DFT results

At the GW (G0W0 from HSE06) level, InSc6N7 [R-3] shows a calculated band gap of 1.83 eV.

At the DFT-HSE06 level, Ru7Nb [Cmm2] shows a calculated band gap of 0.00 eV.

According to DFT-HSE06, CuMgO2 [Cmme] has a calculated band gap of 0.00 eV.

According to DFT-r2SCAN, Hg2Tl2RbCsS4 [P2] (+0.5% equibiaxial strain in (001)) has a calculated band gap of 1.87 eV.

According to mBJ, GaBP2 [P-4m2] has a calculated band gap of 1.31 eV.

According to DFT-HSE06, CdSnTe2 [P3m1] (+3% equibiaxial strain in (0001)) has a calculated band gap of 0.34 eV.

According to HISS+SOC, AuAg3CsRbAs2 [Cm] has a calculated band gap of 1.52 eV.

According to DFT-HSE06, Co4WTa [Cmmm] (fixed TaWMo4 cell) has a calculated band gap of 0.00 eV.

At the DFT (LDA) level, Sn9Si [R3m] (+3% equibiaxial strain in (0001)) shows a calculated band gap of 0.00 eV.

At the DFT (LDA) level, LiCl3 [R-3m] shows a calculated band gap of 1.61 eV.

At the DD-RSH-CAM level, Y4Ba3O9 [R3] shows a calculated band gap of 6.41 eV. As measured, it has a band gap of 5.59 eV (powder, diffuse reflectance).

According to DFT-HSE06, CuAg4Si [P4/mmm] has a calculated band gap of 0.00 eV.